In experiments on unstrained FeB (Pnma), the ordered moment is 1.1 μB (for Fe, 4 K, magnetisation). According to PBEsol, β-FeB [Pnma] (+2% biaxial strain in the (001) plane) has a mean density of states in a window of roughly ±0.2 eV centred on EF of 0.817 states/eV per atom, an electron spin polarization in an energy window around EF of -70.76 % and a maximum site-projected spin moment of 1.255 Bohr magnetons.
When unstrained AlSb (F-43m) is measured, the density is 4.26 g/cm³ (300 K). At the LDA level, AlSb ((001)-plane biaxial strain: -1.5%) shows a crystallographic density Dx of 4.357 g cm⁻³, a nearest-neighbor distance averaged over all atoms of 2.641 angstrom, a shortest Al–X distance (X in the first shell) of 2.641 angstrom, a longest center-to-vertex distance in the Al coordination polyhedron of 2.641 angstrom and an out-of-plane strain ε⊥ for the (001) orientation of 1.524 %.
When GaP (F-43m) is measured, the smallest direct gap is 2.8 eV. At the GW (G0W0@PBE) level, zinc-blende GaP [F-43m] shows a computed minimum direct band gap of 2.674 eV.
According to PBEsol, trigonal Zn5CdO6 [P3m1] (with the lattice vectors of MgZn5O6) has a nearest-neighbor distance averaged over all atoms of 1.950 angstrom and a mean bond length between the Cd site and its 4 nearest neighbours of 2.119 angstrom.
At the PBEsol level, orthorhombic Al2InN2As [Imm2] shows a crystallographic density Dx of 4.998 g cm⁻³, a nearest-neighbor distance averaged over all atoms of 2.064 angstrom, a lattice parameter along the a axis of 3.110 angstrom, a unit cell dimension b of 11.58 angstrom, a unit-cell parameter c of 5.013 angstrom and a mean bond length between the N site and its 4 nearest neighbours of 1.991 angstrom.
According to PBEsol, tetragonal ordered Sn0.25Si0.75 [P-4m2] (sheared by +3.6% between the [001] and [100] axes) has an elastic strain energy of 5.140 meV/atom and a shearing stress of 2.026 GPa.
At the PBE level, TiTaRuCo [P4mm] (+1% biaxial strain in the (110) plane) shows a lattice parameter along the a axis of 3.081 angstrom, a unit-cell parameter c of 6.239 angstrom, a crystallographic density Dx of 10.90 g cm⁻³, a nearest-neighbor distance averaged over all atoms of 2.638 angstrom, a shortest Ta–X distance (X in the first shell) of 2.667 angstrom and a longest center-to-vertex distance in the Ta coordination polyhedron of 3.202 angstrom.
According to LDA (VWN), AuScTe2 [P-3m1] has a computed band gap of 0.00 eV.